First-principles data

When AsGa6P4Sb [Cm] is calculated with GFN1-xTB (tight binding), the average volume per atom is 23.7 A^3/atom. When MgGeN2 (magnesium germanium nitride) [R-3m] is calculated with r2SCAN meta-GGA, the average volume per atom is 9.4 A^3/atom. We ran DFT (PBE) on cubic CsPbBr3 [Pm-3m] (-2.4% uniaxial strain along [110]) and found that its average volume per atom is 43.1 A^3/atom. Measurements on unstrained CsPbBr3 (Pm-3m) find a volume of 40.45 Å³/atom (diffraction). When TlBiS2 (thallium bismuth disulfide) [R-3m] ([11-20] axis strained uniaxially by -3.6%) is calculated with r2SCAN meta-GGA, the average volume per atom is 26.9 A^3/atom. Experiment gives unstrained TlBiS2 (R-3m) a volume of 26.59 Å³/atom (295 K, diffraction).